| Formula | Symmetry | System | Functional | Remark | Result | observed |
|---|---|---|---|---|---|---|
| Sr2AlVO6 | Fm-3m | - | PBEsol | - | θ$_{D}$ from elastic constants 703.7 K | - |
| Nb5Hf | C2/m | - | PET-OMat-S (machine-learned potential) | - | lowest zone-center optical phonon frequency (negative if imaginary) 92.12 cm⁻¹ | - |
| Sn$_{4}$Si$_{3}$GeSe$_{12}$ | P1 | - | rVV10 | - | formation enthalpy -0.38 eV per atom | - |
| Zr$_{2}$WIn | P4/mmm | - | HISS | - | elastic constant C$_{13}$ 101.0 GPa; elastic constant C$_{33}$ 177.0 GPa; elastic constant C$_{44}$ 36.76 GPa; Poisson's ratio (Hill) 0.337; longitudinal sound speed in the polycrystalline material 4.578 km/s; polycrystalline transverse sound velocity 2.269 km/s | - |
| Na$_{2}$Rb$_{2}$SSe | P4mm | - | r2SCAN+rVV10 | - | computed E$_{g}$ 1.87 eV | - |
| La$_{2}$ZrN$_{3}$ | P$\bar{3}$m1 | - | r2SCAN | - | phonon-induced electrical resistivity parallel to the basal plane at 300 K 24.25 uOhm cm; phonon contribution to the c-axis resistivity at 300 K 27.01 uOhm cm; electron-phonon coupling constant λ 0.496; electron mean free path at 300 K 6.917 nm | - |
| AgPbBrCl$_{2}$ | Pm | - | HSE06 | - | cell volume per atom 34.5 Å³/atom | - |
| tetradymite-type Sb$_{2}$SeTe$_{2}$ | - | - | rVV10 | - | cell volume per atom 32.2 Å³/atom | volume 30.32 Å³/atom (302 K, diffraction) |
| Gd$_{3}$ScO | Pm$\bar{3}$m | -2.4% biaxial strain parallel to (001) | HISS | not the ground state | magnetic moment 4.96 μB per atom | - |
| Y2Mn2CoCuGe4 | C222 | - | HSE06 | - | magnetic moment 0.96 μB per atom | - |
| CuPbF6 | R-3 | - | PBEsol | - | polycrystalline transverse sound velocity 1.594 km/s; θ$_{D}$ from elastic constants 212.8 K | - |
| TlSnSe$_{3}$ | P$\bar{3}$1m | - | rVV10 | without LO-TO splitting | highest Γ-point phonon frequency 215 cm⁻¹ | - |
| LaCuSnS3 | P21/m | +1% biaxial strain in the (001) plane | r2SCAN | doubtful: it relaxed to a cell whose proportions differ from the given one's by over 8%; without LO-TO splitting | highest Γ-point phonon frequency 303 cm⁻¹ | - |
| Rb$_{2}$HOCl | P2$_{1}$/m | - | MACE-MPA-0 (machine-learned potential) | without LO-TO splitting | highest Γ-point phonon frequency 3648 cm⁻¹ | - |
| RuCu$_{8}$ | I4/mmm | at 6 GPa | HISS | - | cell volume per atom 11.7 Å³/atom | - |
| K$_{3}$NaZn$_{2}$Se$_{4}$ | Cm | - | PBEsol | - | cell volume per atom 27.5 Å³/atom | - |